Computed values

crystal; symmetry; case; method; remark; result; expt.
Al3Rh2Ir; Cmmm, No. 65; -; DFT-PBEsol; -; "density of states N(E) averaged over approximately EF ± 0.2 eV 0.324 states/eV per atom; isotropic shear modulus μ (Hill approximation) 111.7 GPa; Young's modulus E in the Hill approximation 287.4 GPa; isotropically averaged Drude plasma energy 4.590 eV; direction-averaged resistivity scaling figure of merit (ρ0λ) 18.92 10⁻¹⁶ Ω m²; isotropic Poisson ratio (VRH) 0.286"; -
Cd4MgSe3Te2; R3m, No. 160; -; rVV10; doubtful: it includes the strain energy of another functional's geometry; E_f -0.59 eV/atom; -
Sn3GeO8; P-4m2, No. 115; -; DFT (r2SCAN); -; volume per atom 12.8 Å³/atom; -
WCdBa2O6; I4/m, No. 87; -; DFT-PBEsol; -; "elastic stiffness coefficient c33 210.7 GPa; elastic stiffness coefficient c44 22.56 GPa; isotropic Poisson ratio (VRH) 0.369; speed of sound (longitudinal, polycrystalline) 4.854 km/s; polycrystalline transverse sound velocity 2.213 km/s; Debye temperature ΘD from the average sound velocity 305.6 K"; -
HgCu2GeSSe3; Cm, No. 8; -; DFT (r2SCAN); -; volume per atom 22.3 Å³/atom; -
Ni10MoCr; I4/mmm, No. 139; -; DFT-PBEsol; -; magnetic moment 0.37 μB/atom; -
RbO2Cl; Cmcm; on the lattice of CsO2Cl; DFT (r2SCAN); doubtful: two programs disagree under PBEsol; static dielectric constant κ 9.1; -
Sn3PdY2; Cm, No. 8; -; r2SCAN+SOC; -; calculated band gap 0.00 eV; -
Ni3Ru3MoNb2W3; P-1, No. 2; -; DFT (r2SCAN); -; average nearest-neighbor distance around Nb (CN = 12) 2.724 angstrom; -
CdHgSe2; R3m; -; PET-OMAD-S (machine-learned potential); -; lowest optical phonon frequency at Γ (imaginary shown as negative) 19.29 cm^-1; -
VInCaF6; P312, No. 149; -0.75% axial strain in the [0001] direction; DFT-PBEsol; -; volume per atom 17.4 Å³/atom; -
VRb2Cl3F; Immm, No. 71; -; DFT (LDA); "not the ground state; doubtful: it includes the strain energy of another functional's geometry"; E_f -2.04 eV/atom; -
CuAuCa4; I422, No. 97; -; DFT-PBEsol; -; volume per atom 27.9 Å³/atom; -
cubic ZrBaO3; Pm-3m, No. 221; +3% [110]/[001] shear strain; hybrid DFT (HSE06); -; calculated band gap 4.51 eV; unstrained ZrBaO3 (Pm-3m): band gap = 4.93 eV (powder, diffuse reflectance)
TiSi4C5; P3m1, No. 156; -; DFT-PBEsol; -; static dielectric constant κ 14.3; -
CdRh; P2_13, No. 198; -; hybrid DFT (HSE06); -; density of states N(E) averaged over approximately EF ± 0.2 eV 0.650 states/eV per atom; -
Al2GaAs3; I-4m2, No. 119; at a pressure of 1 GPa; DFT (r2SCAN); -; calculated minimum direct energy gap 1.788 eV; -
Au2N2C2SO; Pm, No. 6; (001) in-plane biaxial strain of +1%; HSE06+D3; -; lowest optical phonon frequency at Γ (imaginary shown as negative) 38.95 cm^-1; -
AgAuScY; F-43m, No. 216; -; rSCAN; -; volume per atom 21.6 Å³/atom; -
CaSrNCl; R-3m, No. 166; -; hybrid DFT (HSE06); -; calculated minimum direct energy gap 3.225 eV; -
Bi2SrBaB2S8; Cm, No. 8; -; PET-MAD-S 1.6 (machine-learned potential); doubtful: the cell and its end members may not have kept one structure; energy of mixing ΔE_mix (reference states: BaBiBS4 and SrBiBS4, both in space group C2/m) 1.756 meV/atom; -
SnPb6Se7; R-3m, No. 166; -; SOGGA11; -; calculated band gap 0.00 eV; -
Pb2MgSSe2; P-3m1, No. 164; -; PET-OMAD-S (machine-learned potential); -; K0 54 GPa; -
Ga3Cd2LiSc6; Immm, No. 71; -; DFT-PBEsol; -; E_f -0.45 eV/atom; -
SnNi4Zr; F-43m, No. 216; -; hybrid DFT (HSE06); without LO-TO splitting; ω_max(Γ) 351 cm^-1; -
Sn2PbFe3; P6/mmm, No. 191; -; DFT-PBEsol; not the ground state; "density of states N(E) averaged over approximately EF ± 0.2 eV 0.807 states/eV per atom; spin polarization near the Fermi level -17.35 %; isotropic shear modulus μ (Hill approximation) 57.73 GPa; Young's modulus E in the Hill approximation 147.1 GPa; elastic stiffness coefficient c11 194.9 GPa; elastic stiffness coefficient c12 91.49 GPa"; -
CuBeAs; R-3m, No. 166; lattice fixed to that of BeCuP; hybrid DFT (HSE06); -; calculated band gap 0.98 eV; -
GaKH2; Cmcm, No. 63; -; hybrid DFT (HSE06); -; calculated band gap 1.92 eV; -
GaO; Imm2, No. 44; -1% axial strain in the [010] direction; DFT (r2SCAN); -; "lowest optical phonon frequency at Γ (imaginary shown as negative) 150.7 cm^-1; mean high-frequency relative permittivity 4.097; zero-frequency electronic refractive index (directional average) 2.024"; -
WP2; C2/m, No. 12; (100) in-plane biaxial strain of +1.5%; hybrid DFT (HSE06); -; volume per atom 14.8 Å³/atom; unstrained WP2 (C2/m): volume = 14.60 Å³/atom (diffraction)
Li2CsF3; I4/mmm, No. 139; -; DFT (r2SCAN); without LO-TO splitting; ω_max(Γ) 436 cm^-1; -
Al8NiZr2; P4/mmm, No. 123; -; MACE-MPA-0 (machine-learned potential); -; K0 116 GPa; -